Compound	Space group	System	Theory	Remark	Result	experimental value
Ti2AlC MAX phase	P63/mmc	-	DFT (PBE)	without LO-TO splitting	highest Γ-point phonon frequency 641 cm^-1	-
ordered InTe0.5Se0.5	-	2D form, in-plane strain: +2.25%, biaxial	PET-OMat-S (machine-learned potential)	without LO-TO splitting	highest Γ-point phonon frequency 193 cm^-1	-
Sr2CrVO6	P4/mmm	ordered P4/mmm structure with 67% unlike-atom pairs	DFT (PBE)	-	crystallographic density Dx 5.396 g cm⁻³; average distance from each atom to its closest neighbor 2.075 Å	-
Hg2ZnTe3	C2	+0.5% uniaxial deformation along [100]	DFT (PBE)	without LO-TO splitting	highest Γ-point phonon frequency 182 cm^-1	-
ordered W0.25Mo0.75Si2	C2/m	biaxially strained by -0.8% in the (001) plane	r2SCAN meta-GGA	-	volume per atom 13.2 Å3/atom	-
In2AlGaO6	R3	-	DFT (PBEsol)	-	volume per atom 10.9 Å3/atom	-
BiSbSe3	-	2D form, +1% uniaxial strain along the shortest lattice vector	DFT-LDA	doubtful	ionization potential (IP) 5.96 eV	-
hcp Zr	-	+2% uniaxial deformation along [11-20]	DFT (PBEsol)	-	volume per atom 22.6 Å3/atom	unstrained Zr (P63/mmc): volume = 23.28 Å³/atom (diffraction)
ordered MoS1.25Te0.75	Pm	-	PBE+rVV10L	-	theoretical smallest direct gap 1.046 eV	-
HfVSe2Te2	-	2D form, -1% uniaxial strain along the shortest lattice vector	DFT (PBEsol)	doubtful	work function φ 5.18 eV	-
Ta3W2C5	Immm	biaxially strained by +0.5% in the (001) plane	MACE-MPA-0 (machine-learned potential)	-	E_strained − E_unstrained 1.075 meV atom⁻¹; average of the two in-plane principal stresses (tension taken as positive) 3.127 GPa	-
Hg2Mg2S3Se	P3m1	-	DFT (PBE)	-	bulk modulus B0 50 GPa	-
WMo3S6Se2	Cm	at 6 GPa	GFN1-xTB (tight binding)	-	harmonic mean of the directional hole effective masses 0.679 m_0	-
SrPbSn2O6	P4/mmm	-	DFT (PBE)	doubtful	harmonic mean of the directional hole effective masses 1.887 m_0	-
SnGe9Si6	P3m1	-1.2% biaxial strain in the (0001) plane	CHGNet 0.3.0 (machine-learned potential)	-	volume per atom 22.9 Å3/atom	-
HfN	P63/mmc	-	DFT (PBE)	doubtful	average distance from each atom to its closest neighbor 2.271 Å; c-axis length 5.439 Å	-
AuCu2Sn	P-6m2	-	DFT (PBEsol)	-	ΔEf 0.07 eV per atom	-
B2CS	R3m	-	PBE0@PBE	-	theoretical E_gap 2.48 eV	-
SiGeO4	P1	P1 order with 62% unlike pairs	SCAN	doubtful: it includes the strain energy of another functional's geometry	ΔEf -2.38 eV per atom	-
AuBiOSe	R3m	-	MACE-MPA-0 (machine-learned potential)	without LO-TO splitting	highest Γ-point phonon frequency 260 cm^-1	-
spinel Ni3S4	-	-	DFT (PBEsol)	-	electronic density of states near the Fermi level (within about 0.4 eV) 0.613 states/eV per atom	-
zinc blende SiC	-	-	DFT (PBEsol)	-	VRH Poisson's ratio 0.173; hardness (Vickers, empirical estimate) 27.98 GPa; longitudinal acoustic velocity (polycrystalline average) 12.11 km s⁻¹; shear sound speed (polycrystalline) 7.612 km s⁻¹; elastic Debye temperature θD 1143 K	Poisson's ratio = 0.16 (β, cubic, polycrystal, chemical vapor deposited), microindentation hardness = 2500 kgf/mm², or 24.52 GPa (β, cubic), longitudinal speed of sound = 11.2 km/s (cubic), Debye temperature = 1200 K (3C, quoted as acoustic-phonon Debye temperature, approximate); SiC (phase not stated): transverse speed of sound = 7485 m/s (ceramic)
ordered In0.75Ga0.25Te	P3m1	biaxially strained by -2% in the (0001) plane	TASK	-	harmonic mean of the directional hole effective masses 0.310 m_0	-
Bi2GaSbTe6	-	2D form	DFT (PBE)	-	CBM effective mass 0.14 m_0	-